Simulation summary

Task: estimate the r²SCAN result for orthorhombic EuLiSb [Pnma, #62].
Answer: incompressibility 37 GPa

Q: What does r²SCAN give for rhombohedral TiLi2TeO6 [R3, #146]?
A: The cell volume per atom is 10.7 Å3/atom.

Task: estimate the r²SCAN result for cubic PbIn8Au3 [Pm-3m, #221].
Answer: theoretical density 9.24 g/cm^3, crystal binding energy relative to isolated atoms 2.88 eV per atom and total DOS at the Fermi energy 0.30 per eV per atom

Task: estimate the GGA-PBE result for RbRhO2 [R-3m].
Answer: cell volume per atom 13.9 Å3/atom

Task: estimate the r2SCAN+U result for monoclinic Fe3Li5O8 [C2, #5].
Answer: total magnetic moment per atom 0.19 μ_B/atom

Q: What does HSE give for rhombohedral TaBiRa2O6 [R32, #155]?
A: The computed E_g is 3.05 eV.

Q: What does r²SCAN give for rhombohedral Ta2Ti7C6 [R-3, #148]?
A: The energy above the convex hull of competing phases is 63 meV/atom and the total DOS at the Fermi energy is 0.69 per eV per atom.

Q: What does r²SCAN give for cubic Pd2MgY [Fm-3m, #225]?
A: The cell volume per atom is 18.9 Å3/atom.

Q: What does r2SCAN+rVV10 give for cubic TlRbTe [P213, #198]?
A: The E_form is -0.72 eV per atom.

Task: estimate the r2SCAN+rVV10 result for monoclinic AuAgBr3Cl [Cc, #9].
Answer: E_form -0.37 eV per atom

Q: What does r²SCAN give for BeAlB2 [P6mm]?
A: The theoretical density is 2.41 g/cm^3, the crystal binding energy relative to isolated atoms is 4.82 eV per atom and the total DOS at the Fermi energy is 0.157 per eV per atom.

Q: What does r²SCAN give for tetragonal PdCuK2F6 [I4/mmm, #139]?
A: The computed E_g is 0.91 eV.

Measurements on CuTeCl (I41/amd) find an optical gap of 1.4 eV (single crystal, 298 K, spectral reflectance).
Q: What does HSE give for monoclinic CuTeCl [C2, #5]?
A: The computed direct band gap is 1.52 eV.

Q: What does GGA-PBE give for Mg2PdIn [Fm-3m]?
A: The theoretical density is 5.87 g/cm^3, the energy above the convex hull of competing phases is 46 meV/atom, the crystal binding energy relative to isolated atoms is 2.62 eV per atom and the total DOS at the Fermi energy is 0.32 per eV per atom.

Task: estimate the r²SCAN result for triclinic Re2AgO8 [P-1, #2] (remark: the magnetic order is undecided).
Answer: largest local moment 0.51 Bohr magnetons, saturation magnetization 0.06 T and energy advantage of parallel spin alignment over the best alternative arrangement 0.0 meV per magnetic atom

Task: estimate the HSE result for Fr2Zn3S4 [Ibam].
Answer: cell volume per atom 27.0 Å3/atom

Experiment gives AlPd2Sr2 (Fdd2) a volume of 24.52 Å³/atom (293 K, diffraction).
Q: What does GGA-PBE give for orthorhombic AlPd2Sr2 [Fdd2, #43]?
A: The cell volume per atom is 25.1 Å3/atom.

Task: estimate the r2SCAN+rVV10 result for orthorhombic AuBiPbO2 [Cmcm, #63].
Answer: cell volume per atom 19.1 Å3/atom

Q: What does r2SCAN+D4 give for PtGaI7 [Cm]?
A: The theoretical density is 5.31 g/cm^3 and the energy above the convex hull of competing phases is 122 meV/atom.

Q: What does r2SCAN+U give for monoclinic CoBa2O3 [C2/m, #12]?
A: The theoretical density is 5.99 g/cm^3.

Task: estimate the HSE result for La2Al3I12Br3 [R3].
Answer: computed direct band gap 3.90 eV

Task: estimate the r²SCAN result for Ni2RuSe6 [Pca21].
Answer: theoretical density 7.07 g/cm^3, energy above the convex hull of competing phases 5 meV/atom, crystal binding energy relative to isolated atoms 3.81 eV per atom and total DOS at the Fermi energy 0.02 per eV per atom

Task: estimate the r²SCAN result for orthorhombic CuNaOF [Pmmm, #47].
Answer: largest local moment 0.45 Bohr magnetons, saturation magnetization 0.00 T, abs(P(E_F)) 0.0 % and energy advantage of parallel spin alignment over the best alternative arrangement -24 meV per magnetic atom

Experimentally, RuNa3H7 (P42/mnm) has a volume of 11.13 Å³/atom (diffraction).
Q: What does r²SCAN give for orthorhombic RuNa3H7 [Imm2, #44]?
A: The cell volume per atom is 10.1 Å3/atom.